Simulation summary

crystal	symmetry	theory	remark	formation energy [eV per atom]	expt.
Ba3InO4F	I4/mcm	GGA-PBEsol	-	-2.6	-
niobium boride (Nb3B2)	P4/mbm	GGA-PBEsol	-	-0.7	-
Li3RhO4	Cmmm	vdW-DF2	not the ground state	-1.9	-
Cu2ZnGeTe2Se2	P1	r²SCAN	-	-0.3	-
Sr2Al2Si2P3N3	P1	TPSS	doubtful: it includes the strain energy of another functional's geometry	-0.9	-
lead cadmium telluride (Pb6CdTe7)	I4/mmm	r²SCAN	-	-0.5	-
Lu2SbTe	P4/mmm	r²SCAN	-	-1.3	-
HfTiGe2	P2/m	GAM	-	-0.4	-
ordered Ti1.5Zr1.5Au	R32	r²SCAN	-	-0.4	-
intermetallic V2MoRh	P4/mmm	r²SCAN	-	-0.3	-
TiZrO4	Pmc21	GGA-PBEsol	-	-3.2	TiZrO4 (alloy, Pbcn): formation enthalpy -2024 kJ/mol (298 K, oxide-melt solution calorimetry)
yttrium hafnium tantalum oxide (YHfTaO6)	P42nm	MACE-MPA-0+D3(BJ) (machine-learned potential)	-	-3.5	-